First-principles data

We ran r²SCAN with HSE06 band edges on C substituting for N (C_{N}) in zinc-blende GaN (remark: further charges may be stable) and found that its charge-state transition level (0/-1) referenced to the VBM is 1.20 eV and its charge-state transition level (0/-1) under the CBM is 1.80 eV. Measurements on GaN (cubic, F-43m) find a defect level above the valence band of 215 meV (film, for C, shallow acceptor, C on N site, temperature-dependent photoluminescence). When the (001) face of BaZn2Sb2 [Pnma] (outermost layer Sb, subsurface Zn) is calculated with r²SCAN+rVV10, the surface energy per unit area is 0.66 J m-2. We ran hybrid DFT (HSE06) on the (211) face of Nd3Au3Bi4 [I-43d] (outermost layer Bi, subsurface Nd, from the bulk band edges) (remark: 4f levels left out) and found that its E_vac − E_CBM is 3.53 eV. When an O vacancy (V_{O}) in BiBO3 [P21/c] (crystallographic site 4e, x/a = 0.26, y/b = 0.02, z/c = 0.36) is calculated with hybrid DFT (HSE06) (remark: further charges may be stable), the charge-state transition level (+2/0) referenced to the VBM is 2.79 eV, the charge-state transition level (+2/0) under the CBM is 1.64 eV, the charge-state transition level (0/-2) referenced to the VBM is 3.34 eV and the charge-state transition level (0/-2) under the CBM is 1.09 eV. We ran hybrid DFT (HSE06) on a Tb vacancy (V_{Tb}) in LiTbSe2 [R-3m] (remark: further charges may be stable; 4f levels left out) and found that its charge-state transition level (+1/-1) referenced to the VBM is 0.74 eV, its charge-state transition level (+1/-1) under the CBM is 1.57 eV, its charge-state transition level (-1/-3) referenced to the VBM is 0.82 eV and its charge-state transition level (-1/-3) under the CBM is 1.48 eV. We ran r²SCAN+rVV10 on the (110) face of Pb9O4Br10 [P4/n] (outermost layer half a plane of Br, subsurface Br and Pb, from the bulk band edges) and found that its E_vac − E_CBM is 3.50 eV. We ran DFT (r2SCAN) on YbCu [Pnma] (remark: One structure of this formula that might lie lower, YbCu (a second form in space group Pnma, with 40 atoms in its primitive cell), went uncalculated, so the energy above the hull may be too low) and found that its convex hull distance ΔE_hull is 0.0 meV/atom. We ran r²SCAN with HSE06 band edges on a N interstitial (N_{i}) in rock-salt MgO and found that its number of unpaired spins in charge state +2 is 1, its number of unpaired spins in charge state +1 is 2, its number of unpaired spins in charge state 0 is 1 and its number of unpaired spins in charge state -1 is 0.00. When the (100) face of Ba2TiS4 [Pnma] (outermost layer Ba, subsurface 2 S, S, Ti and BaS, from the bulk band edges) is calculated with hybrid DFT (HSE06), the VBM depth below vacuum is 5.76 eV. We ran r²SCAN+rVV10 with HSE06 band edges on Ba substituting for K (Ba_{K}) in KCu2NbSe4 [Ama2] (growth conditions most conducive to defect formation) (remark: further charges may be stable) and found that its formation energy (charge +1, Fermi level at VBM) is -0.60 eV. When N substituting for O (N_{O}) in ordered Mg0.75Hg0.25O [Cmmm] (Wyckoff site 4h, x = 0.22, y = 0, z = 0.5) is calculated with r²SCAN with HSE06 band edges, the number of unpaired spins in charge state +1 is 2, the number of unpaired spins in charge state 0 is 1 and the number of unpaired spins in charge state -1 is 0.00. When ordered In0.125Al0.875N [Cm] is calculated with DFT (r2SCAN), the convex hull distance ΔE_hull is 46 meV/atom, the cohesive energy is 5.51 eV/atom and the density ρ is 3.92 g/cm^3. When the (10-10) face of HfMoP [P-62m] (outermost layer Hf, subsurface P) is calculated with DFT (r2SCAN), the outward relaxation of surface Hf atoms relative to the slab center is -0.19 Å. We ran r²SCAN with HSE06 band edges on Sb on Ge's site in Mg2GeO4 [Fd-3m] and found that its number of unpaired spins in charge state +1 is 0.00, its number of unpaired spins in charge state 0 is 1 and its number of unpaired spins in charge state -1 is 0.00. We ran DFT (r2SCAN) on the (100) face of TiRu7O16 [Immm] (outermost layer 4 O, subsurface TiRu7O8) and found that its surface energy per unit area is 1.11 J m-2. We ran DFT (r2SCAN) on Tb2Co3Si5 [C2/c] and found that its atomic volume is 14.7 A^3/atom. Measurements on Tb2Co3Si5 (C2/c) find a volume of 14.81 Å³/atom (diffraction). When a neutral O vacancy (V_{O}) in Sr3Ga3SbSi2O14 [P321] (6g site at (0.09, 0.22, 0.77), under O-rich conditions) is calculated with DFT (r2SCAN), the formation energy of the unrelaxed defect is 4.89 eV and the Δμ_tot is 0.0 μB. We ran hybrid DFT (HSE06) on a random alloy of Y0.375La0.625VO4 [I41/amd] and found that its calculated band-gap energy (incl. SOC) is 4.53 eV and its calculated bowing constant of the band gap is 0.15 eV. We ran r²SCAN with HSE06 band edges on Cu on Ge's site in Cu2CdGeSe4 [Pmn21] (in the growth that favours it most) (remark: further charges may be stable) and found that its formation energy (charge +1, Fermi level at VBM) is 1.87 eV, its formation energy (charge -2, Fermi level at VBM) is 2.91 eV and its formation energy (charge -3, Fermi level at VBM) is 4.45 eV. We ran r²SCAN with HSE06 band edges on an O vacancy (V_{O}) in AgHfO(AsO4) [C2/c] (crystallographic site 4e, x/a = 0, y/b = 0.07, z/c = 0.25) (remark: further charges may be stable; The perfect crystal gains by a distortion that a defect or a carrier set off in another calculation, so it is probably unstable at 0 K, and these numbers are for the undistorted form) and found that its charge-state transition level (+2/+1) referenced to the VBM is 2.56 eV, its charge-state transition level (+2/+1) under the CBM is 1.16 eV, its charge-state transition level (+1/0) referenced to the VBM is 2.67 eV and its charge-state transition level (+1/0) under the CBM is 1.05 eV. We ran r²SCAN+rVV10 with HSE06 band edges on Tb substituting for Cd (Tb_{Cd}) in ordered Cd0.5Zn0.5Te [P-4m2] (growth conditions most conducive to defect formation) and found that its formation energy (charge +1, Fermi level at VBM) is 0.33 eV, its formation energy (charge 0, Fermi level at VBM) is 2.14 eV and its formation energy (charge -1, Fermi level at VBM) is 4.22 eV. We ran r²SCAN with HSE06 band edges on N substituting for S (N_{S}) in Al5As3S3 [Pmm2] (2h site at (0.5, 0.34, 0.27), under the most favorable growth conditions for the defect) (remark: further charges may be stable) and found that its formation energy (charge 0, Fermi level at VBM) is 2.18 eV and its formation energy (charge -1, Fermi level at VBM) is 2.82 eV. When the Ga self-interstitial (Ga_{i}) in β-Ga2O3 is calculated with DFT (r2SCAN), the metastable charge-state transition level (+3/+2) referenced to the VBM is 2.65 eV and the metastable charge-state transition level (+2/+1) referenced to the VBM is 2.63 eV. When the C-Si pair (C_{N}–Si_{N}) in β-Si3N4 is calculated with DFT (r2SCAN), the metastable charge-state transition level (+1/0) referenced to the VBM is 0.35 eV, the metastable charge-state transition level (0/-1) referenced to the VBM is 4.82 eV and the metastable charge-state transition level (-1/-2) referenced to the VBM is 2.94 eV. We ran DFT (r2SCAN) on the (100) surface of Y3SnC [Pm-3m] (ending in YSn over Y2C and, on the other side, ending in Y2C over YSn) and found that its mean surface energy γ is 1.06 J m-2 and its directionally averaged mean tensile surface stress f is 1.7 N/m. We ran r²SCAN with HSE06 band edges on N substituting for O (N_{O}) in rhombohedral Ca3SiO5 (Wyckoff position 9b at (0.12, 0.88, 0.46)) (remark: The perfect crystal gains by a distortion that a defect or a carrier set off in another calculation, so it is probably unstable at 0 K, and these numbers are for the undistorted form) and found that its charge-state transition level (+2/+1) referenced to the VBM is 0.92 eV, its charge-state transition level (+2/+1) under the CBM is 3.90 eV, its charge-state transition level (+1/0) referenced to the VBM is 1.18 eV, its charge-state transition level (+1/0) under the CBM is 3.64 eV, its charge-state transition level (0/-1) referenced to the VBM is 1.66 eV and its charge-state transition level (0/-1) under the CBM is 3.17 eV. We ran hybrid DFT (HSE06) on the (110) face of ordered SnTe0.2Se0.8 [I4] (outermost layer half a plane of SnTe, subsurface SnSe, from the bulk band edges) and found that its E_vac − E_CBM is 3.87 eV. We ran r²SCAN with HSE06 band edges on Zn on Mg's site in antifluorite Mg2Sn [Fm-3m] (in the growth that favours it most) and found that its E_form (E_F at midgap) is 0.47 eV. When interstitial As in SbAsSe3 [Pnma] (in the growth that favours it most) is calculated with r²SCAN+rVV10 with HSE06 band edges (remark: further charges may be stable), the E_form (E_F at midgap) is 1.03 eV. We ran DFT (r2SCAN) on the (001) surface of ScNbIr2Sb2 [Pmn21] (ending in half a plane of Ir over Ir and NbSb) and found that its workfunction is 3.93 eV. When a neutral Si vacancy (V_{Si}) in BaNi2Si2 [Cmcm] (μ_Si at the Si-rich limit) is calculated with DFT (r2SCAN), the energy of formation is 2.80 eV. When the O self-interstitial (O_{i}) in La2O2(SO4) [C2/c] is calculated with hybrid DFT (HSE06) (remark: further charges may be stable), the charge-state transition level (+2/0) referenced to the VBM is 1.03 eV, the charge-state transition level (+2/0) under the CBM is 5.76 eV, the charge-state transition level (0/-2) referenced to the VBM is 3.39 eV and the charge-state transition level (0/-2) under the CBM is 3.40 eV.